Computed values

formula	symmetry	case	theory	remark	result	experiment
CdZn3SeTeS2	Pmm2	-	DFT (LDA)	-	volume 22.4 Å³/atom	-
TiGa2Al	I4/mmm	-	DFT (PBEsol)	-	lowest optical phonon at the zone centre (negative if imaginary) 147.5 cm⁻¹; resistivity from phonons at 300 K (in the basal plane) 11.73 μΩ cm; resistivity from phonons at 300 K (along c) 11.73 μΩ cm; electron-phonon coupling constant λ 0.192; electrons' mean free path at 300 K 13.04 nm	-
L12 Pt3Ni	Pm-3m	applied [110]–[001] shear of +4.5%	DFT (r2SCAN)	-	density of states within about 0.2 eV of the Fermi level 1.033 states/eV per atom; mean Fermi velocity 3.411 10⁵ m/s; spin polarisation near the Fermi level -31.32 %; largest spin moment on one atom 1.073 μB; shear stress 4.524 GPa	-
lithium gallium disulfide (LiGaS2)	I-42d	with the lattice vectors of LiInS2	QSGW	-	calculated smallest direct gap 4.806 eV	unstrained LiGaS2 (Pna21): band gap 3.93 eV (300 K, optical absorption)
Sr2Sb2O2S3	C2/m	biaxially strained by +2.4% in the (001) plane, cell otherwise fixed	r2SCAN+rVV10	-	energy relative to the unstrained cell 9.814 meV/atom; mean in-plane stress, positive in tension 2.841 GPa	-
Zn2Ga2O5	R3m	biaxially strained by +3% in the (10-10) plane, cell otherwise fixed	hybrid DFT (HSE06)	doubtful: two programs disagree under PBEsol	energy relative to the unstrained cell 22.63 meV/atom	-
MgHf2N	C2/m	-	hybrid DFT (HSE06)	-	calculated band gap 0.00 eV	-
MoCu3	Pmmn	-	SevenNet-0 (machine-learned potential)	without LO-TO splitting	highest zone-center phonon frequency 244 cm-1	-